Calculated properties

With r²SCAN, we obtain for olivine-type CaMnGeO4 a magnetic moment per atom of 0.0 μB per atom.
With r²SCAN, we obtain for TiReSSe3 (P3m1) a magnetic moment per atom of 0.1 μB per atom.
Calculations on MoRu2Co (P-6m2) with GGA-PBEsol yield a magnetic moment per atom of 0.3 μB per atom.
Calculations on bilayer calcium ruthenate (I4/mmm) with r²SCAN yield a magnetic moment per atom of 0.3 μB per atom.
With GGA-PBEsol, we obtain for Ba2Fe4P3Br3 (Amm2) (+3% [100] uniaxial strain) a magnetic moment per atom of 0.9 μB per atom.
With GGA-PBEsol, we obtain for CrVO4-type ferric phosphate (+2% isotropic strain within the (001) plane) a magnetic moment per atom of 0.8 μB per atom.
Experimentally, Ni (fcc, Fm-3m) at ambient pressure has a saturation moment per atom of 0.6 μB. Calculations on gamma-nickel (pressure: 4.5 GPa) with GGA-PBEsol yield a magnetic moment per atom of 0.6 μB per atom.
Calculations on MnTiAsSb (P3m1) with PBE+rVV10L yield a magnetic moment per atom of 0.8 μB per atom.
Calculations on an isolated sheet of VSeTe with MS2 yield a magnetic moment per atom of 0.3 μB per atom.
As measured, MnCoNiGe (alloy, Fm-3m) has a saturation moment per atom of 1.025 μB (5 K, magnetisation isotherm to 50 kOe). Calculations on MnCoNiGe (F-43m) with rVV10 yield a magnetic moment per atom of 1.2 μB per atom.
Calculations on Cu2SnGeO6 (R3) (pressure: 4 GPa) with r²SCAN yield a magnetic moment per atom of 0.2 μB per atom.
Calculations on RuIr2VO8 (Cmm2) (lattice fixed to that of RuIr2NbO8) with GGA-PBEsol yield a magnetic moment per atom of 0.0 μB per atom.
With GGA-PBEsol, we obtain for Cd2MnTe3 (Cm) (+3% [010] uniaxial strain) a magnetic moment per atom of 0.0 μB per atom.
Calculations on VPbAs2Cl2 (P2/m) (pressure: 0.5 GPa) with rVV10 yield a magnetic moment per atom of 0.2 μB per atom.
Experiment gives Mn2Ni4InGa (alloy, Fm-3m) a saturation moment per atom of 1.034 μB (6 K, SQUID magnetometry). Calculations on Mn2Ni4InGa (R-3m) with vdW-DF-cx yield a magnetic moment per atom of 1.0 μB per atom.
With GGA-PBE, we obtain for MgMn6Sn6 (P6/mmm) (FM spin arrangement) a magnetic moment per atom of 1.1 μB per atom.